{"formula": "arsenolite (arsenic trioxide)", "xc": "CHGNet 0.3.0+D3(BJ) (machine-learned potential)", "volume [Å³ per atom]": 15.7, "observed": "volume = 16.97 Å³/atom (295 K, diffraction)"}
{"formula": "CaMgFeH6", "sg": "F-43m", "case": "+1.5% biaxial strain in the (110) plane, other dimensions held", "xc": "GW (G0W0@PBE)", "calculated smallest direct gap [eV]": 2.610}
{"formula": "bismuth telluride", "case": "two-dimensional (2D) nanosheet, in-plane strain: +2.25%, biaxial", "xc": "PBE+D4", "lowest optical phonon at the zone centre (negative if imaginary) [cm⁻¹]": 37.43}
{"formula": "Ru₂RhCo", "sg": "Pmm2", "case": "(001) plane strained biaxially by +1%", "xc": "r²SCAN", "density of states within about 0.4 eV of the Fermi level [states/eV per atom]": 1.042, "largest spin moment on one atom [μB]": 1.848}
{"formula": "BST50", "sg": "Fm-3m", "case": "(111) plane strained biaxially by +3%", "xc": "PET-MAD-S 1.6 (machine-learned potential)", "energy relative to the unstrained cell [meV/atom]": 24.54, "mean in-plane stress, positive in tension [GPa]": 10.19}
{"formula": "rhombohedral antimony", "sg": "R-3m", "case": "(0001) plane strained biaxially by -1.2%", "xc": "PBE+D3", "remark": "doubtful: the k-mesh, or the interpolation on it, may be too coarse", "density of states within about 0.2 eV of the Fermi level [states/eV per atom]": 0.091}
{"formula": "B2 iron monoaluminide", "case": "(001) plane strained biaxially by -0.8%", "xc": "revPBE", "volume [Å³ per atom]": 12.1, "observed": "unstrained FeAl (Pm-3m): volume = 12.32 Å³/atom (diffraction)"}
{"formula": "RuRhPtNi", "sg": "Pmmm", "xc": "vdW-DF-cx", "calculated band gap [eV]": 0.00}